DFT-HSE06 predicts that MgO4Te (#13) has a theoretical E_g^dir of 3.80 eV and a theoretical band-gap energy (incl. SOC) of 3.70 eV.
DFT-HSE06 gives Pt3Sb4Zr3 (#220) a theoretical E_g^dir of 1.37 eV.
DFT-HSE06 predicts that tetragonal LaO4V has a theoretical E_g^dir of 4.61 eV and a theoretical band-gap energy (incl. SOC) of 4.58 eV. Experiment gives LaO4V (monoclinic monazite, P21/c) a band gap of 3.4 eV (powder, 300 K, diffuse reflectance).
r2SCANh gives ordered Ba0.5Sr0.5TiO3 (#107) a theoretical E_g^dir of 3.11 eV, a theoretical band-gap energy (incl. SOC) of 3.11 eV, a ρ of 5.60 g/cm^3 and a signed distance to the hull of all other phases (positive above) of 10 meV per atom. When Ba0.5Sr0.5TiO3 (alloy, Pm-3m) is measured, the optical gap is 3.96 eV (film). When Ba0.5Sr0.5TiO3 (alloy, Pm-3m) is measured, the smallest direct gap is 3.96 eV (film, optical transmittance).
DFT-HSE06 gives CKNS (#57) a theoretical E_g^dir of 5.29 eV.
DFT-HSE06 gives Cs2S4Zn3 (#72) a theoretical E_g^dir of 4.09 eV and a theoretical band-gap energy (incl. SOC) of 4.04 eV.
DFT-HSE06 gives O10TeV2Zn3 (#14) a theoretical E_g^dir of 4.27 eV.
r2SCAN+U+rVV10 predicts that orthorhombic BiCrO3 has a theoretical E_g^dir of 2.66 eV.
r2SCANh predicts that O13Ti8 (#148) has a theoretical E_g^dir of 0.79 eV, a ρ of 4.11 g/cm^3 and a signed distance to the hull of all other phases (positive above) of 61 meV per atom.
DFT-HSE06 gives Cu2RbTaTe4 (#40) a theoretical E_g^dir of 1.89 eV and a theoretical band-gap energy (incl. SOC) of 1.77 eV.
r2SCANh gives B20 RuSi a theoretical E_g^dir of 0.83 eV, a theoretical band-gap energy (incl. SOC) of 0.64 eV, a ρ of 8.32 g/cm^3 and a signed distance to the hull of all other phases (positive above) of -93 meV per atom. In the lab, it shows a band gap of 0.26 eV (electrical transport), a band gap of 0.31 eV (activated resistivity) and a density of 8.25 g/cm³ (FeSi type).
DFT-HSE06 gives As4GeSr4 (#218) a theoretical E_g^dir of 1.41 eV.
DFT-HSE06 gives Al9Mg3NO15 (#6) a theoretical E_g^dir of 5.83 eV.
r2SCAN+rVV10 predicts that Sr2Mg2Bi3 (C2/m) has a theoretical E_g^dir of 0.41 eV.
DFT-HSE06 gives anhydrite (CaSO4) (Cmcm) a theoretical E_g^dir of 8.60 eV.
HSE06+D3 predicts that LiNSn (#186) has a theoretical E_g^dir of 2.31 eV, a theoretical band-gap energy (incl. SOC) of 1.26 eV, a ρ of 5.51 g/cm^3 and a signed distance to the hull of all other phases (positive above) of 110 meV per atom.
DFT-HSE06 predicts that As2MgO7Sr (#14) has a theoretical E_g^dir of 5.78 eV, a ρ of 4.01 g/cm^3 and a signed distance to the hull of all other phases (positive above) of -8 meV per atom.
DFT-HSE06 gives ordered Rb0.5K0.5Te (#189) a theoretical E_g^dir of 1.71 eV and a theoretical band-gap energy (incl. SOC) of 0.92 eV.
DFT-HSE06 gives Bi3LaTe6 (#11) a theoretical E_g^dir of 1.15 eV, a theoretical band-gap energy (incl. SOC) of 0.25 eV, a ρ of 7.03 g/cm^3 and a signed distance to the hull of all other phases (positive above) of 17 meV per atom.
DFT-HSE06 gives NaYTe4 (P4/nbm) a theoretical E_g^dir of 1.65 eV.
DFT-HSE06 gives B2O6Zn3 (#2) a theoretical E_g^dir of 4.95 eV.
HSE06+D3 predicts that Ca5Al2Sb6 (Pbam) has a theoretical E_g^dir of 0.60 eV, a theoretical band-gap energy (incl. SOC) of 0.51 eV, a ρ of 4.59 g/cm^3 and a signed distance to the hull of all other phases (positive above) of -20 meV per atom. As measured, it has an optical gap of 0.65 eV (Ca5Ga2As6 type, optical absorption) and a density of 4.26 g/cm³ (Ca5Ga2As6 type, single crystal, directly measured density, not X-ray).
DFT-r2SCAN predicts that cristobalite-type NOP (#24) has a theoretical E_g^dir of 6.27 eV.
DFT-HSE06 predicts that MgSc2Te4 (Fd-3m) has a theoretical E_g^dir of 1.13 eV and a theoretical band-gap energy (incl. SOC) of 0.81 eV.